Computed values

TaNbO5 in Pmc21 | PBEsol | volume 12.3 Å³ per atom
CaZn2As2 in P-3m1 | r²SCAN+D3(BJ) | volume 20.4 Å³ per atom; vs experiment: volume 21.03 Å³/atom (diffraction)
AlGa3B4N4P4 in P-6m2 | PET-OMAD-S+D3(BJ) (machine-learned potential) | volume 14.0 Å³ per atom
ZrSnS3Se in P3m1, +1.5% uniaxial strain along [1-100] | PBE+D3(BJ) | volume 22.9 Å³ per atom
WGeSi in I4mm, +0.5% biaxial strain in the (001) plane | PBE | volume 14.7 Å³ per atom
CdMgS2 in R3m, +1% biaxial strain in the (0001) plane | SevenNet-0 (machine-learned potential) | volume 24.9 Å³ per atom
Fe2B in I4/mcm, spins alternating (001) planes | LDA | volume 8.1 Å³ per atom; vs experiment: Fe2B (I4/mcm): volume 9.24 Å³/atom (diffraction)
Bi6Te5Se in P3m1, +1% uniaxial strain along [1-100] | LDA | volume 32.4 Å³ per atom
ordered Ge0.375Si0.625 in Cm, +1% uniaxial strain along [100] | Tersoff (force field) | volume 21.1 Å³ per atom
trigonal Se | PBE (remark: doubtful) | volume 29.6 Å³ per atom; vs experiment: volume 27.26 Å³/atom (diffraction)
ZrRuNiSi2 in I-4m2 | PBE | volume 14.7 Å³ per atom
Ti3Ga in Fm-3m | PET-OMat-S (machine-learned potential) | volume 16.5 Å³ per atom; vs experiment: Ti3Ga (P63/mmc): volume 16.54 Å³/atom (diffraction)